| compound | symmetry | system | measured | theory | remark | result |
|---|---|---|---|---|---|---|
| tetragonal Ti2NiSi | I-4m2 | - | - | PET-OMat-S (machine-learned potential) | without LO-TO splitting | maximum zone-center phonon frequency (no LO-TO splitting) 393 cm-1 |
| monoclinic PdNi3Ge4 | Pm | - | - | SCAN | doubtful: it includes the strain energy of another functional's geometry | formation energy from the elements -0.36 eV atom⁻¹ |
| orthorhombic Sc2HfNbAg4 | Pmm2 | - | - | LDA | - | formation energy from the elements -0.05 eV atom⁻¹ |
| cubic AlN (aluminum nitride) | F-43m | - | AlN (P63mc): volume = 10.43 Å³/atom (diffraction) | WC | - | mean atomic volume 10.6 Å³ per atom |
| tetragonal Al4P3As | I-42m | - | - | r²SCAN | - | directionally averaged hole effective mass (harmonic mean) 0.341 m0; G_Hill 50.39 GPa; aggregate Young's modulus Y (VRH) 126.8 GPa; elastic stiffness constant C11 133.0 GPa; elastic stiffness constant C12 64.50 GPa |
| tetragonal Be3ZnO4 | I-42m | +1% biaxial strain parallel to (001) | - | GGA-PBEsol | - | mean atomic volume 8.0 Å³ per atom |
| MnFeCo3Ni3 | R-3m | - | - | MEAM (force field) | without LO-TO splitting | maximum zone-center phonon frequency (no LO-TO splitting) 313 cm-1 |
| Pb2ZrTiO6 | P4mm | - | - | LDA | - | directionally averaged hole effective mass (harmonic mean) 0.528 m0 |
| orthorhombic Ni2GaAs | Pmn2_1 | +1% [010] uniaxial strain | - | GGA-PBE | - | cell parameter a 3.453 Å; unit-cell parameter b 5.505 Å; unit-cell parameter c 5.833 Å; theoretical density 7.848 g cm⁻³; average nearest-neighbour interatomic distance 2.372 Å; shortest bond length from Ni to its first coordination sphere 2.334 Å |
| W3TaSi8 | Immm | - | - | PET-OMat-S (machine-learned potential) | - | G_Hill 151.6 GPa; aggregate Young's modulus Y (VRH) 364.8 GPa |
| MgSnN2 | P3m1 | at 10 GPa | MgSnN2 (alloy, Fm-3m) at ambient pressure: band gap = 2.3 eV | r²SCAN | - | calculated direct band gap 0.324 eV |
| trigonal Zr2MoN3 | P-3m1 | -1% biaxial strain parallel to (0001) | - | GGA-PBEsol | - | out-of-plane strain ε⊥ for the (0001) orientation 1.189 % |
| trigonal Sn3TeSe5 | P31m | - | - | PET-MAD-S 1.6 (machine-learned potential) | - | elastic stiffness constant C44 3.83 GPa; VRH Poisson's ratio 0.275 |
| trigonal TiTaTe4 | P-3m1 | - | - | r2SCAN+rVV10 | - | mean atomic volume 27.5 Å³ per atom |
| V2CGe MAX phase | - | - | - | MACE-MPA-0 (machine-learned potential) | - | mean atomic volume 11.7 Å³ per atom |
| monoclinic Sb4S3Te3 | C2/m | -2% biaxial strain parallel to (001) | - | LDA | - | calculated E_gap 0.00 eV |